Computed values

1. triclinic LiGaMo2O8 (space group P-1, triclinic), (010) biaxial strain, ε = -2.4%: r²SCAN (remark: doubtful: two programs disagree under PBEsol) direction-averaged hole mass mh (harmonic mean) 5.307 m_e
2. tetragonal HfWO4 (space group I-4m2, tetragonal): DFT-LDA DOS near EF (about ±0.2 eV) 0.395 states/eV per atom
3. trigonal TiPdTe4 (space group P-3m1, trigonal): rev-vdW-DF2 theoretical density 7.026 g cm⁻³, average nearest-neighbor distance 2.741 Å, lattice parameter a 3.934 Å, c lattice constant 11.72 Å, Ti-site bond length averaged over the 6 nearest neighbours 2.803 Å
4. trigonal Ta2WNbP4 (space group P3m1, trigonal): SevenNet-l3i5 (machine-learned potential) frequency of the lowest Γ-point optical mode (negative values denote imaginary frequencies) 86.64 cm-1
5. tetragonal Rb2HgF4 (space group I4/mmm, tetragonal), pressure: 1.5 GPa: GGA-PBEsol average electron effective mass 0.60 m_e
6. GeSiO4 (space group P21): GGA-PBE ΔHf -2.14 eV per atom
7. cubic Sn3SiGe4 (space group P-43m, cubic), (001) biaxial strain, ε = +1.6%: GGA-PBE DOS near EF (about ±0.2 eV) 0.044 states/eV per atom, strain energy 3.656 meV atom⁻¹, half-trace of the in-plane stress tensor (compression negative) 1.355 GPa
8. cubic PtIn2 (space group Fm-3m, cubic), pressure: 1 GPa: SevenNet-0 (machine-learned potential) mean atomic volume 22.5 Å3/atom [experiment: PtIn2 (Fm-3m) at ambient pressure: volume 21.37 Å³/atom (diffraction)]
9. PbAl2HfO6 (space group P4/mmm): GGA-PBE frequency of the lowest Γ-point optical mode (negative values denote imaginary frequencies) -220.5 cm-1, mean clamped-ion dielectric constant 6.269, n∞ (orientational average) 2.504, birefringence Δn (ne − no) -0.166
10. Mg2SnSiN4 (space group C2), +3.6% biaxial strain in the (001) plane: PBE0@PBE computed energy band gap 3.65 eV
11. orthorhombic NbW2MoSe8 (space group Pmm2, orthorhombic), (010) biaxial strain, ε = +1.5%: GFN1-xTB (tight binding) (remark: doubtful: the average over energy may be far from the value at the Fermi level itself, and can even change the other way) DOS near EF (about ±0.4 eV) 0.311 states/eV per atom
12. monoclinic WMo3O12 (space group Pm, monoclinic): DFT-LDA direction-averaged hole mass mh (harmonic mean) 1.744 m_e